Cd4STe3 [Amm2, #38] by GW (G₀W₀@r2SCAN) → theoretical smallest direct gap 1.123 eV
BaLa2Se3 [P-3m1], +1.2% shear strain between [11-20] and [0001] by PET-MAD-S 1.6 (machine-learned potential) → lowest ω_opt(Γ) (< 0 if imaginary) 69.02 cm-1
Lu2S2BrI [Pmm2, #25] by rVV10 → heat of formation -2.06 eV atom⁻¹
MoWV4 [F-43m, #216] by PBEsol → lowest ω_opt(Γ) (< 0 if imaginary) 163.4 cm-1
PbCd5Te2S4 [P1, #1] by r2SCAN → mean atomic volume 29.6 Å³ per atom
Sr2AuP [Fm-3m, #225] by PBEsol → average electron effective mass 0.13 m_0
AuAgS4 [P2/c] by r2SCAN → directionally averaged hole effective mass (harmonic mean) 0.499 m_0, Hill-averaged shear modulus GH 19.21 GPa, Young's modulus (Voigt–Reuss–Hill average) 50.20 GPa, ν (Hill average) 0.306, isotropic aggregate VP 3.460 km s⁻¹
GdScO2 [R-3m, #166], under 8 GPa by PBEsol → lowest ω_opt(Γ) (< 0 if imaginary) 127.2 cm-1
Zn2TiSnO6 [R3] by SG4 → theoretical VBM–CBM gap 2.61 eV
Zn2SnGeN4 [I-4, #82] by PBEsol (remark: doubtful) → relative permittivity εr (electronic contribution, averaged over directions) 7.427, zero-frequency electronic refractive index (directional average) 2.725
NaLi2SeCl [I4mm, #107] by LAK → average electron effective mass 0.47 m_0
B2 CoGa [Pm-3m, #221] by MS-PBEl → mean atomic volume 11.5 Å³ per atom; vs experimental value: volume 11.98 Å³/atom (diffraction)
MgCd2Hg2Se5 [I-4m2, #119], -2.4% axial strain in the [110] direction by r2SCAN (remark: without LO-TO splitting) → top zone-centre optical mode 298 cm-1
InAlBP3 [P3m1, #156] by HSE06 → lowest ω_opt(Γ) (< 0 if imaginary) 67.82 cm-1
Sc3S2 [R-3m, #166] by LAK → theoretical VBM–CBM gap 0.00 eV
NiAlGe [F-43m], +2.4% uniaxial strain along [110] by PBEsol → mean atomic volume 14.7 Å³ per atom
MgPd5Se [P4/mmm, #123] by PET-OMat-S (machine-learned potential) → mean atomic volume 16.4 Å³ per atom
ZnHOF [R3m, #160], initially R3m by r2SCAN → lowest ω_opt(Γ) (< 0 if imaginary) 163.7 cm-1, relative permittivity εr (electronic contribution, averaged over directions) 2.576, zero-frequency electronic refractive index (directional average) 1.605, Δn (ne − no) -0.066
Al8PAs7 [R3m, #160] by AM05 → theoretical smallest direct gap 2.006 eV
CaCu2SiSe4 [I-42m, #121], at the lattice parameters of CaCu2SiS4 by r2SCAN (remark: without LO-TO splitting) → top zone-centre optical mode 487 cm-1
Ir2CoNi [C2/m, #12], +1.5% axial strain in the [100] direction by PBEsol (remark: without LO-TO splitting) → top zone-centre optical mode 255 cm-1
CdHg4Se2Te3 [I-4m2, #119] by N12 → mean atomic volume 32.9 Å³ per atom
SAt [P-1, #2], at the lattice parameters of SeAt by LDA (remark: doubtful: it relaxed to a cell whose proportions differ from the given one's by over 8%; without LO-TO splitting) → top zone-centre optical mode 425 cm-1
K2NaI3 [Immm, #71] by PBEsol → heat of formation -1.55 eV atom⁻¹